DFT (r2SCAN) predicts that Ta9Ir2Cu (space group P-3c1) has a G-modulus of 115 GPa and a Young's modulus E of 296 GPa.
DFT (r2SCAN) predicts that K2O (space group Fd-3m) has a G-modulus of 6 GPa and a Young's modulus E of 16 GPa.
DFT (r2SCAN) predicts that Ti4Cr2Ge5 (space group Ibam) has a G-modulus of 93 GPa and a Young's modulus E of 221 GPa.
r2SCAN+rVV10 gives MgIr2Si4O12 (space group P-1) a G-modulus of 30 GPa and a Young's modulus E of 81 GPa.
DFT (r2SCAN) gives CoSiO4 (space group I-4) a G-modulus of 15 GPa and a Young's modulus E of 33 GPa.
DFT (PBEsol) predicts that Fe4CoB3 (space group I4/mcm) has a G-modulus of 122 GPa and a Young's modulus E of 317 GPa.
DFT (r2SCAN) predicts that L12 Fe3Ge has a G-modulus of 74 GPa and a Young's modulus E of 193 GPa.
r2SCAN+U gives MgNi2CoO6 (space group R3) a G-modulus of 100 GPa and a Young's modulus E of 258 GPa.
DFT (r2SCAN) gives Co2VGe (space group Fm-3m) a G-modulus of 91 GPa and a Young's modulus E of 241 GPa.
DFT (r2SCAN) gives Ti3Mo (space group R-3m) a G-modulus of 34 GPa and a Young's modulus E of 94 GPa.
r2SCAN+U predicts that LuNiO2 (space group P21/m) has a G-modulus of 45 GPa and a Young's modulus E of 123 GPa.
r2SCAN+U gives MnFe2TcO6 (space group R3) a G-modulus of 80 GPa and a Young's modulus E of 211 GPa.
DFT (r2SCAN) predicts that TiSi (space group Cmcm) has a G-modulus of 99 GPa and a Young's modulus E of 244 GPa. Experiment gives TiSi (Pnma) a Young's modulus of 264 GPa (polycrystal, nanoindentation at 50 mN).
r2SCAN+rVV10 predicts that MgAgIn3Bi4 (space group P-43m) has a G-modulus of 12 GPa and a Young's modulus E of 33 GPa.
DFT (r2SCAN) gives Lu6CdSnO12 (space group R3) a G-modulus of 72 GPa and a Young's modulus E of 188 GPa.
r2SCAN+U gives SrFe5OsO11 (space group P63mc) a G-modulus of 62 GPa and a Young's modulus E of 162 GPa.